First-principles data

Hf3Zr3PtNi (space group R3); PET-OMat-S (machine-learned potential) (remark: without LO-TO splitting); highest phonon wavenumber at q = 0 (without LO–TO splitting) 224 cm⁻¹
MnCo₄Pt (space group P2/m, #10), under uniaxial strain of +1.5% in the [100] direction; PBEsol; D(E) averaged from about 0.2 eV below to about 0.2 eV above EF 0.955 states/eV per atom; DOS spin polarization near EF -43.24 %; maximum site-projected spin moment 2.786 μ_B; E_strain 2.483 meV atom⁻¹; uniaxial stress (+ tensile, − compressive) 4.625 GPa
Fe₆Cu₃PdNi₂ (space group P4/mmm, #123); HSE12s; calculated bandgap energy 0.0 eV
Co₃AgNi₄ (space group P4/mmm, #123); PBEsol; D(E) averaged from about 0.2 eV below to about 0.2 eV above EF 1.130 states/eV per atom; DOS spin polarization near EF -72.03 %; maximum site-projected spin moment 1.688 μ_B
In₇PAs₆ (space group R3m, #160); PBEsol; formation enthalpy -0.2 eV/atom
C₆H₁₈SSi₂ (space group C2/c, #15), at 8 GPa; HSE06+D3; cell parameter a 17.01 Å; b-axis length 4.923 Å; unit-cell parameter c 10.43 Å; density 1.536 g/cm3; nearest-neighbor distance averaged over all atoms 1.178 Å; minimum first-shell distance around H 1.081 Å
YAgSe₂ (space group C2/m, #12), (100) plane strained biaxially by +1.5%; SCAN+rVV10; calculated minimum direct band gap 2.245 eV
W₂TiMoTe₈ (space group P3m1, #156), under uniaxial strain of +1.6% in the [11̄00] direction; rev-vdW-DF2; volume 26 Å3/atom
Mg₂PN₃ (space group Cmc2₁, #36); PBE0; volume 11 Å3/atom [measured: volume = 10.87 Å³/atom (diffraction)]
SrH₄O₂Br₂ (space group C2/m, #12); PBEsol (remark: without LO-TO splitting); highest phonon wavenumber at q = 0 (without LO–TO splitting) 3424 cm⁻¹
CrMn2Fe (space group Fm-3m); PET-OMat-S (machine-learned potential) (remark: doubtful: the cell is unstable against strain in DFT); shear modulus (VRH average) 75.31 GPa; E_VRH 189.9 GPa; elastic constant C11 183.7 GPa; elastic constant C12 106.4 GPa; elastic constant C44 117.5 GPa; isotropic Poisson ratio (VRH) 0.261
KBe₂BO₃F₂ (space group R32, #155), geometry optimized from trigonal R32; r2SCAN; formation enthalpy -3.1 eV/atom
AgAuIn₂Te₄ (space group I4̄, #82); r2SCAN0; calculated minimum direct band gap 1.246 eV
HfTiFe3Sb2 (space group Cm), Cm order; HSE06; energy relative to the R3m ordering 12.48 meV atom⁻¹
C4H3N3 (space group Pc), at 1.5 GPa; HSE06+D3(BJ); calculated bandgap energy 5.4 eV
La₂Mn₃ZnSi₄ (space group P4̄m2, #115); PBEsol+DMFT; largest lasting magnetic moment of any d shell in the paramagnetic regime 2.801 μ_B; maximum short-time (τ = 0) d-shell moment 3.110 μ_B
MnFe₃PdNi₅ (space group Pmm2, #25); r2SCAN (remark: doubtful: it relaxed to a cell whose proportions differ from the given one's by over 8%); incompressibility 176 GPa
UPb₃ (space group P4/mmm, #123); PBEsol; D(E) averaged from about 0.4 eV below to about 0.4 eV above EF 1.876 states/eV per atom; maximum site-projected spin moment 2.351 μ_B [measured: UPb3 (Pm-3m): ordered moment = 1.7 μB (polycrystal, for U, 4.2 K, powder neutron diffraction)]
W₅Mo₄Fe (space group P4/mmm, #123); AM05 (remark: doubtful: it includes the strain energy of another functional's geometry); formation enthalpy 0.0 eV/atom
RbAlSbH (space group P6₃mc, #186); HSEsol; calculated bandgap energy 2.3 eV
antifluorite K2ReCl6 (space group Fm-3m); TASK (remark: not the ground state); calculated bandgap energy 2.6 eV
In2SnGeGa2Se6 (space group Amm2); PBEsol; volume 23 Å3/atom
Sn₄CdSe₂Te₃ (space group R3m, #160); GW (G₀W₀@r2SCAN); calculated bandgap energy 0.2 eV
C6Al2Cl10N2S4 (space group P-1), at 1 GPa; r2SCAN+D4 (remark: doubtful); electron band mass 1.87 m_0